Simulation summary

Compound; Space group; lab value; Method; Calculated band gap [eV]
B6RhRu3; P3m1; -; DFT (r2SCAN); 0.00
potassium sodium niobate; Cm; -; GW (G0W0@r²SCAN); 3.50
I3KO8; P-42_1m; -; DFT (r2SCAN); 3.31
F2GeS; I-4m2; -; an optimally tuned hybrid with spin-orbit coupling; 2.47
ClCsHI; P4/mbm; -; DD-r²SCANH with spin-orbit coupling; 5.84
indium telluride chloride; Pnnm; -; DD-r²SCANH with spin-orbit coupling; 2.82
BaBe2Si2Sr; P-3m1; -; DFT (r2SCAN); 0.00
potassium tetrafluoroaluminate; P2_1/c; -; hybrid DFT (HSE06); 9.59
GaSnSr2; Amm2; -; DFT (r2SCAN); 0.00
strontium thiocyanate; C2/c; -; hybrid DFT (HSE06); 5.01
magnesium thiogallate; I-4; -; hybrid DFT (HSE06); 3.91
CaCl2-type calcium bromide; Pnnm; -; hybrid DFT (HSE06); 5.93
CaP4Si2Sr; I-4; -; r²SCAN+rVV10; 1.59
AlGa3N4; Pmm2; Al0.25Ga0.75N (alloy, amorphous): optical gap = 4.1 eV (film, from transmission cutoff near 300 nm, UV-visible transmission); hybrid DFT (HSE06); 3.54
Br4ClLaO4; Pc; -; hybrid DFT (HSE06); 2.66
InGa3AsP3; Cm; -; DD-RSH-CAM with spin-orbit coupling; 1.59
Cl3I2Nb; Pmmn; -; hybrid DFT (HSE06); 2.42
KBeF3; Pnma; -; hybrid DFT (HSE06); 9.33
CsCuS; Cmcm; -; hybrid DFT (HSE06); 2.77
KS4TaTl2; I-42m; -; r²SCAN+rVV10; 2.76
In8LuP9S36; I-4; -; r²SCAN+rVV10; 2.37
BaHI; P4/nmm; -; DD-RSH-CAM with spin-orbit coupling; 4.39
Cl7CsSZr; P1; -; hybrid DFT (HSE06); 3.87
CFO3Tl3; R3m; -; r²SCAN+rVV10; 1.79
matlockite (lead chlorofluoride); -; band gap = 5.2 eV (single crystal, reflection spectroscopy); DD-RSH-CAM with spin-orbit coupling; 5.09
potassium nitrite; Imm2; -; DFT (r2SCAN); 2.94
BrClHg2; I4mm; -; hybrid DFT (HSE06); 2.99
CaInSbTe3; C2/m; -; rev-vdW-DF2; 0.11
AgLi3Se2; Ibam; -; hybrid DFT (HSE06); 3.16
diiron carbide; Pnnm; -; DFT (r2SCAN); 0.00
SrLaBr5; Cc; -; DFT (r2SCAN); 3.41
Au2BaP4; Fddd; -; r²SCAN+rVV10; 0.46